DFT results

## Cs3YNb2O8 (P-3m1)
r²SCAN+D3(BJ) results
highest zone-centre vibration of the computed cell: 882.6 cm⁻¹

## Al4PAs3 (Pmm2)
AM05 results
shear modulus (Hill average): 41.44 GPa
Young's modulus (Hill average): 104.8 GPa
Poisson's ratio (Hill average): 0.265
Vickers hardness (empirical estimate): 6.258 GPa
longitudinal speed of sound in a polycrystal: 6.192 km/s

## AlCuNi2 (No. 139)
DFT-LDA results
density of states within about 0.2 eV of the Fermi level: 0.314 states/eV per atom
mean Fermi velocity: 6.941 10⁵ m/s

## TaNbMo (Imma), on the lattice of ZrNbMo
HSEsol results
theoretical band gap: 0.0 eV

## GaS (R-3m), +1.5% shear strain between [11-20] and [0001]
rVV10 results
theoretical band gap: 1.0 eV
expt.: GaS (3-layer polytype, R-3m): band gap 2.55 eV (film, room-temperature photoluminescence)

## IrLiTe2 (No. 164)
DFT-LDA results
shear modulus (Hill average): 41.20 GPa
Young's modulus (Hill average): 101.0 GPa
elastic constant C11: 167.6 GPa
elastic constant C12: 59.10 GPa
elastic constant C13: 36.85 GPa
elastic constant C33: 52.47 GPa

## InZnLa2 (No. 25)
hybrid DFT (HSE06) results
energy of formation: -0.5 eV per atom

## Cd2Sn2SeTe3 (No. 160), on the lattice of Sn2Ge2SeTe3
r²SCAN+rVV10+SOC results
density of states within about 0.2 eV of the Fermi level: 0.198 states/eV per atom

## MoWNb (No. 156)
MS-PBEl results
density of states within about 0.2 eV of the Fermi level: 0.480 states/eV per atom
mean Fermi velocity: 7.735 10⁵ m/s

## CuWTa2 (No. 225)
vdW-DF-cx results
lowest optical phonon at the zone centre (negative if imaginary): 136.2 cm⁻¹

## Al8CuAgW2 (No. 149)
r²SCAN+rVV10 results
density of states within about 0.4 eV of the Fermi level: 0.482 states/eV per atom

## SnAg2Sb (No. 225)
DFT (PBEsol) results
volume: 22 Å³ per atom

## PdPt3Y2Si2 (No. 156), on the lattice of Y2Pt3PdGa2
hybrid DFT (HSE06) results
density of states within about 0.2 eV of the Fermi level: 0.369 states/eV per atom

## CdAs2 (No. 33)
rev-vdW-DF2 results
volume: 29 Å³ per atom

## Cu8NbTaTi2 (No. 12)
DFT (PBEsol) results
remark: doubtful: it relaxed to a cell whose proportions differ from the given one's by over 8%
longitudinal speed of sound in a polycrystal: 5.504 km/s
transverse speed of sound in a polycrystal: 2.952 km/s
elastic Debye temperature: 417.4 K

## ScYGeO5 (No. 15)
DFT (PBEsol) results
hole mass (harmonic mean over directions): 1.042 m_e
highest zone-centre vibration of the computed cell: 789.7 cm⁻¹

## Cu4TiMg (No. 216)
PET-MAD-S 1.6 (machine-learned potential) results
bulk modulus: 120 GPa

## 3C-SiC (No. 216), +0.5% biaxial strain in the (111) plane
EDIP (force field) results
remark: without LO-TO splitting
top optical phonon: 1092 cm⁻¹
expt.: unstrained SiC (3C (zinc blende), F-43m): highest zone-centre phonon 797.5 cm⁻¹ (292 K, FTIR reflectance)

## NiTiSi4 (No. 123), +0.8% biaxial strain in the (100) plane
DFT (r2SCAN) results
density of states within about 0.2 eV of the Fermi level: 0.353 states/eV per atom
Drude plasma energy (mean over directions): 3.989 eV
resistivity times mean free path, ρλ (mean over directions): 16.30 10⁻¹⁶ Ω m²
energy relative to the unstrained cell: 1.774 meV/atom
mean in-plane stress, positive in tension: 2.421 GPa

## VHfTaN3 (No. 174)
SevenNet-0 (machine-learned potential) results
lowest optical phonon at the zone centre (negative if imaginary): 71.91 cm⁻¹

## GaBa2O3Br (No. 129)
r²SCAN+D3(BJ) results
remark: without LO-TO splitting
top optical phonon: 611 cm⁻¹

## Cu2BaS2 (No. 141), -3% biaxial strain in the (001) plane
DFT (PBEsol) results
lowest optical phonon at the zone centre (negative if imaginary): -30.64 cm⁻¹

## In2Ag2SSe3 (No. 5)
HISS results
hole mass (harmonic mean over directions): 0.349 m_e
shear modulus (Hill average): 16.63 GPa
Young's modulus (Hill average): 45.17 GPa
Poisson's ratio (Hill average): 0.358
longitudinal speed of sound in a polycrystal: 3.700 km/s
transverse speed of sound in a polycrystal: 1.738 km/s

## Ta8AlGaGe2 (P422)
AM05 results
theoretical band gap: 0.0 eV

## ZrRu2Sn (Fm-3m), +0.5% biaxial strain in the (001) plane
MACE-MPA-0 (machine-learned potential) results
energy relative to the unstrained cell: 0.758 meV/atom
mean in-plane stress, positive in tension: 1.452 GPa

## KNa4Br5 (R-3m)
DFT (PBEsol) results
bulk modulus: 20 GPa

## YAg2In4 (P4/mmm)
PET-MAD-S 1.6 (machine-learned potential) results
remark: without LO-TO splitting
top optical phonon: 177 cm⁻¹

## ScCa2O3 (No. 71)
MS1 results
density of states within about 0.2 eV of the Fermi level: 0.283 states/eV per atom

## AlTlPAs (No. 160)
AM05 results
remark: doubtful: the gap is so narrow that the bands may be crossed or inverted
theoretical band gap: 0.0 eV

## Ta2Si (No. 140), -1.2% uniaxial strain along [100]
rSCAN results
theoretical band gap: 0.0 eV
expt.: unstrained Ta2Si (I4/mcm): band gap 0 eV (metallic, no gap)

## wurtzite GaN (P63mc), -2.4% uniaxial strain along [1-100]
PET-MAD-S 1.6 (machine-learned potential) results
volume: 11 Å³ per atom
expt.: unstrained GaN (P63mc): volume 11.52 Å³/atom (diffraction)

## InBa3O (No. 221)
SevenNet-l3i5 (machine-learned potential) results
bulk modulus: 27 GPa